Simulation summary

1. orthorhombic TaWN2 (tantalum tungsten nitride) (Pmm2, no. 25), +3% biaxial strain in the (010) plane, other dimensions held: PET-OMat-S (machine-learned potential) lowest ω_opt(Γ) (< 0 if imaginary) 123.0 cm⁻¹
2. trigonal ordered Mg0.5Zn0.5O (P-3m1, no. 164), -1.2% uniaxial strain along [11-20]: rigid-ion Morse (force field) lowest ω_opt(Γ) (< 0 if imaginary) 90.17 cm⁻¹
3. rorisite (CaFCl): DFT (PBE) lowest ω_opt(Γ) (< 0 if imaginary) 123.3 cm⁻¹, mean electronic dielectric constant ε_∞ 3.018, polarization-averaged long-wavelength refractive index 1.737, birefringence (n_e − n_o) -0.032 [experimental value: refractive index 1.635 (at 589 nm, along c)]
4. trigonal La3AlO6 (lanthanum aluminum oxide) (P3m1, no. 156): SevenNet-0 (machine-learned potential) lowest ω_opt(Γ) (< 0 if imaginary) -227.5 cm⁻¹
5. trigonal ordered Si0.5Ge0.5 (P3m1, no. 156): PET-MAD-S 1.6 (machine-learned potential) lowest ω_opt(Γ) (< 0 if imaginary) 66.05 cm⁻¹
6. tetragonal Ge3S2Te (I4/mmm, no. 139): MACE-MPA-0 (machine-learned potential) lowest ω_opt(Γ) (< 0 if imaginary) -120.8 cm⁻¹
7. monoclinic Ta2N2PI (Pc, no. 7): PET-OMAD-S (machine-learned potential) lowest ω_opt(Γ) (< 0 if imaginary) -196.3 cm⁻¹
8. Ba4PbZr5O15 (Cmmm): MACE-MPA-0 (machine-learned potential) lowest ω_opt(Γ) (< 0 if imaginary) -98.72 cm⁻¹
9. LiInO2 (R-3m), +0.75% uniaxial strain along [0001]: DFT (PBEsol) lowest ω_opt(Γ) (< 0 if imaginary) 105.7 cm⁻¹
10. NbSiC2 (P3m1): MACE-MPA-0 (machine-learned potential) lowest ω_opt(Γ) (< 0 if imaginary) 121.0 cm⁻¹
11. monoclinic ordered Sn0.5Ge0.5O2 (P21/c, no. 14), -0.8% biaxial strain in the (001) plane: DFT (PBEsol) lowest ω_opt(Γ) (< 0 if imaginary) 42.91 cm⁻¹
12. monoclinic PdNi3SiGe3 (Pm, no. 6): SevenNet-0 (machine-learned potential) lowest ω_opt(Γ) (< 0 if imaginary) 70.34 cm⁻¹
13. cubic PTO, at 4 GPa: PET-OMat-S (machine-learned potential) lowest ω_opt(Γ) (< 0 if imaginary) -164.2 cm⁻¹
14. orthorhombic CaPb5SnGeO2 (Amm2, no. 38): DFT (PBEsol) lowest ω_opt(Γ) (< 0 if imaginary) -66.48 cm⁻¹
15. trigonal Cd2AsCl (P3m1, no. 156), -2% uniaxial strain along [0001]: PW91 lowest ω_opt(Γ) (< 0 if imaginary) 33.71 cm⁻¹
16. cuprite (copper(I) oxide): MACE-MPA-0+D3(BJ) (machine-learned potential) lowest ω_opt(Γ) (< 0 if imaginary) 50.52 cm⁻¹